crystal	symmetry	system	method	result	observed
LiYCuZn	P4/nmm	-	r²SCAN	volume 17.9 Å3/atom	-
VNBr2	Pmmn	-	r2SCAN+rVV10	net magnetic moment μ 0.00 μB per atom	-
Sr2ScTaO6	Fm-3m	-	r²SCAN	volume 13.2 Å3/atom	-
ordered Na2.5Li0.5Bi	P4/nmm	-	r2SCAN+rVV10	incompressibility 23 GPa	-
RbLuSe2	P63/mmc	-	HSE06	calculated band-gap energy 2.83 eV	-
potassium tetrafluoropalladate(II)	I4/mmm	-	HSE06	calculated minimum direct band gap 4.51 eV	-
BiMg2AlSe5	P3m1	-	DD-RSH-CAM with spin-orbit coupling	calculated band-gap energy 1.57 eV	-
Zr2RuCd	Fm-3m	-	r²SCAN	net magnetic moment μ 0.00 μB per atom	-
Cs2CrS2F4	C2/m	-	r2SCAN+rVV10	net magnetic moment μ 0.00 μB per atom	-
Ni2MnS3	P63/mmc	-	r2SCAN+rVV10	ρ_calc 5.04 g/cm3; energy relative to competing phases -17 meV per atom; E_coh 4.46 eV per atom	-
NbCoB2	Pnma	-	r²SCAN	ρ_calc 7.57 g/cm3; E_coh 6.51 eV per atom; N(E_F) 0.34 per eV per atom	-
Cu2MnAl Heusler alloy	Fm-3m	transition: Curie	PBE disordered spins, mean field	T_C^MFA (disordered spins) 1003 K	-
RbZn2(BO3)Br2	R32	-	HSE06	calculated band-gap energy 5.32 eV	optical gap 5.79 eV (UV absorption edge)
Cr2Ru2Ge	R-3m	-	PBEsol	largest atomic magnetic moment 2.04 μB; magnetization 0.06 T; Fermi-level spin polarization magnitude 13 %; energy of the lowest non-ferromagnetic order relative to the ferromagnetic state -44 meV per magnetic atom	-
LiAuI4	P21/m	-	r2SCAN+D4	volume 35.6 Å3/atom	LiAuI4 (P21/c): volume 33.09 Å³/atom (diffraction)
CaAuSb	P63/mmc	-	r²SCAN	q_Bader(Au) -0.93 e	-
C4H2S4	P1	-	r2SCAN+D4	volume 15.6 Å3/atom	-
diiron trisulfide	P-4	-	r²SCAN	formation energy from the elements -0.44 eV per atom	-
LiBeSbF6	P21	-	HSE06	calculated band-gap energy 6.62 eV	-
Ba3Mn2O5(OH)2	C2	-	r2SCAN+rVV10	volume 12.9 Å3/atom	-
K4CuO4	P-1	-	r²SCAN	largest atomic magnetic moment 0.43 μB; magnetization 0.07 T; energy of the lowest non-ferromagnetic order relative to the ferromagnetic state 0.0 meV per magnetic atom	-
MnVMoO6	Pc	-	r²SCAN	formation energy from the elements -2.28 eV per atom	-
SrPd5Sb3	Cmcm	NM calculation	r²SCAN	ρ_calc 8.55 g/cm3; E_coh 3.97 eV per atom; N(E_F) 0.40 per eV per atom	-
Gd2HfOs6	R-3m	-	r²SCAN	incompressibility 238 GPa	-
K2NaS3	Amm2	-	r2SCAN+rVV10	formation energy from the elements -1.06 eV per atom	-
tetravanadium heptoxide	I-4	-	PBE	volume 13.7 Å3/atom	V4O7 (P-1): volume 10.04 Å³/atom (diffraction)
Hg3OCl	I213	-	r2SCAN+rVV10	volume 22.5 Å3/atom	Hg3OCl (C2/c): volume 22.50 Å³/atom (diffraction)
Na2FeP	P4/nmm	-	r²SCAN	calculated band-gap energy 0.00 eV	-
Cr2MnSi6	Fmmm	-	r²SCAN	formation energy from the elements -0.22 eV per atom	-
monoclinic KBiFe2O5	-	-	r2SCAN+U	volume 15.1 Å3/atom	-
β-sodium manganese(III) oxide	-	-	r2SCAN+U+rVV10	formation energy from the elements -2.05 eV per atom	-
gallium(III) phosphate	I-4	-	r²SCAN	incompressibility 26 GPa	-